Compound & Space group & Case & Theory & Remark & Result & experiment \\
\hline
Mg4ZrZn5 & P4/mmm & (110) surface, 4.5 Å film & DFT-r2SCAN & - & mean distance to the nearest neighbour 2.754 Å; distance between the film's outermost nuclei 3.380 Å; shortest distance between two atoms 2.717 Å & - \\
Ga2IrSc & Cmcm & - & DFT-r2SCAN & - & volume 16.7 Å³ per atom & - \\
TiRhCu & I4mm & (110) surface, 4.4 Å film & r²SCAN+SOC & doubtful: it includes the strain energy of another functional's geometry & surface energy 1.91 J/m² & - \\
AuCu5Sn6 & P-31m & (11-20) facet, 7.2 Å film & BLYP & doubtful: it includes the strain energy of another functional's geometry & surface energy 0.64 J/m² & - \\
Mo3S5Se3V & P3m1 & neutral Mo monovacancy (site 1 of 3), 36-atom cell, from the pure elements & SevenNet-0 (machine-learned potential) & doubtful: it includes the strain energy of another functional's geometry & formation energy 4.23 eV & - \\
B2PSb & R3m & (11-20) facet, 6.9 Å film & LAK & - & calculated band gap 0.71 eV & - \\
Ca2LaAlN & P4/mmm & neutral Al vacancy, 30-atom cell & DFT-r2SCAN & - & mean outward shift of the defect site's first shell of neighbours 0.077 Å; largest shift of a host atom 0.108 Å & - \\
BaCu2O2 & I41/amd & - & DFT-HSE06 & - & lattice constant a 5.753 Å; lattice constant c 10.05 Å & a = 5.722, c = 10.064 Å (diffraction) \\
BaIn5Y4 & P4/mmm & (101) facet, 11.1 Å film & DFT-r2SCAN & doubtful & density of states within about 0.2 eV of the Fermi level 0.762 states/eV per atom & - \\
Rb2Cu2HfTe4 & C222 & - & DFT-HSE06 & - & calculated band gap 2.05 eV & - \\
CuNiRu & P3m1 & Ir-for-Ru substitution, 1 in 9 & DFT-r2SCAN & - & density of states within about 0.4 eV of the Fermi level 1.130 states/eV per atom & - \\
Ti5Ge2Sb & I4/mcm & neutral Sb-on-Ge antisite, 32-atom cell, from the pure elements & DFT-PBEsol & - & formation energy 0.74 eV & - \\
Ag3SbSe3 & R-3 & neutral antisite Se on the Sb sublattice, 28-atom cell, from the pure elements & PET-OMat-S (machine-learned potential) & - & formation energy 1.62 eV & - \\
CdPSSe2 & C2/m & sheet, 1 layer & r²SCAN+D3(BJ)-ATM & - & ionization potential 6.03 eV & - \\
Ge4Pd4SSe3 & P1 & - & DFT-PBEsol & - & formation energy -0.47 eV per atom & - \\
TiAu2 & I4/mmm & Rh substituting for Au, 1 in 18 & PET-OMat-S (machine-learned potential) & - & substitution energy -0.59 eV & - \\